Q: What does DFT-PBEsol give for Ba3ZrTi2O9 (P4/mmm) (-1.5% biaxial strain in the (100) plane) (remark: doubtful)?
A: The directional harmonic mean hole mass ⟨1/mh*⟩⁻¹ is 1.240 mₑ and the E_strain is 7.078 meV/atom.

Q: What does DFT (r2SCAN) give for Ca2RuO4 (Cmce) (ε_biax = -2% in the (001) plane)?
A: The average volume per atom is 12.3 Å³ per atom.
Experimentally, unstrained Ca2RuO4 (Pbca) has a volume of 12.69 Å³/atom (diffraction).

Task: estimate the SevenNet-0 (machine-learned potential) result for CuZnO2 (P3m1).
Answer: bulk modulus B0 125 GPa

Q: What does DFT-PBE give for HfTiN (Pmn21) (+2.4% strain applied along the [010] axis)?
A: The average volume per atom is 14.1 Å³ per atom.

Q: What does PET-OMAD-S (machine-learned potential) give for SnSiGe2 (P3m1) (ε_biax = +3% in the (0001) plane)?
A: The average volume per atom is 25.9 Å³ per atom.

Task: estimate the DFT (r2SCAN) result for In5GaAs6 (P-4m2) (1 GPa).
Answer: minimum optical phonon frequency ω_min at the Γ point (imaginary modes negative) 40.49 1/cm

Task: estimate the DFT-PBEsol result for BaCaTi2O6 (P4/mmm) (+2% strain applied along the [001] axis).
Answer: lattice parameter a 5.514 Å, unit-cell edge length c 3.981 Å, density 5.064 g/cc, average nearest-neighbor distance ⟨dNN⟩ 2.119 Å, d_min(Ti–first shell) 1.950 Å and d_max from Ti to its first coordination shell 1.990 Å

Task: estimate the TPSS result for Na2PtO2 (Immm) (ε_biax = +2.4% in the (001) plane).
Answer: electron effective mass m* 0.92 mₑ

Task: estimate the DFT-PBEsol result for In3P2Sb (Imm2) (remark: without LO-TO splitting).
Answer: ω_max(Γ) 315 1/cm
Experimentally, In3P2Sb (alloy, F-43m) has a highest zone-centre phonon of 295 cm⁻¹ (film, room-temperature Raman scattering).

Task: estimate the MACE-MPA-0 (machine-learned potential) result for Au4PbBi (F-43m).
Answer: bulk modulus B0 81 GPa

Task: estimate the DFT (LDA) result for NaCuCl2 (P3m1).
Answer: average volume per atom 21.8 Å³ per atom

Task: estimate the DFT-PBE result for ZrNb2MoN4 (Cm).
Answer: average volume per atom 11.1 Å³ per atom